Computed values

Within AM05, lead niobate in C2/m, monoclinic is found to have a volume of 14.9 Å³ per atom. When PbNb2O6 (R3m) is measured, the volume is 13.62 Å³/atom (diffraction).
Within DFT-HSE06, AlLiSiSe₄ in I-4, tetragonal is found to have a volume of 24.3 Å³ per atom.
Within DFT (LDA), AlLa in P2₁/m, monoclinic is found to have a volume of 27.5 Å³ per atom.
Within DFT-PBEsol, Mg₂Sc₃TiC₂Sn₂ in Fmmm, orthorhombic is found to have a volume of 17.0 Å³ per atom.
HfPd2 in I4/mmm was studied in WC, where its volume equals 16.5 Å³ per atom.
Within PET-OMat-S (machine-learned potential), CaHfIrAl in F-43m is found to have a volume of 18.2 Å³ per atom.
Within DFT (LDA), TiAs2O6Cl2 in P-3 is found to have a volume of 18.8 Å³ per atom.
CuYOSe in P4/nmm, tetragonal (at 5 GPa) was studied in AM05, where its volume equals 15.1 Å³ per atom.
C40 chromium disilicide in P6₂22, hexagonal (biaxial ε_∥ = -0.5%, (0001) plane) was studied in DFT-r2SCAN, where its volume equals 11.5 Å³ per atom. As measured, unstrained CrSi2 (P6422) has a volume of 12.02 Å³/atom (diffraction).
Within r2SCAN+D3(BJ), BiSb3SeTe5 in R3m is found to have a volume of 32.3 Å³ per atom.
AgK₂Rb₃Sb₂ in R-3m, rhombohedral was studied in revPBE0, where its volume equals 41.6 Å³ per atom.
Within PET-MAD-S 1.6 (machine-learned potential), In₂ScN₃ in P3m1, trigonal (biaxial ε_∥ = -1%, (0001) plane) is found to have a volume of 15.1 Å³ per atom.
Within MACE-MPA-0 (machine-learned potential), Cr2MoFe in R-3m is found to have a volume of 13.0 Å³ per atom.
Within DFT-PBEsol, ordered GaP₀.₅Sb₀.₅ in P3m1, trigonal (uniaxial strain ∥ [1-100]: +0.5%) is found to have a volume of 24.2 Å³ per atom.
ZnCdMgO₃ in P3m1, trigonal (at 10 GPa) was studied in PBEsol+D3, where its volume equals 12.3 Å³ per atom.
Al₂CuPt in Fm-3m, cubic was studied in EAM (force field), where its volume equals 13.9 Å³ per atom.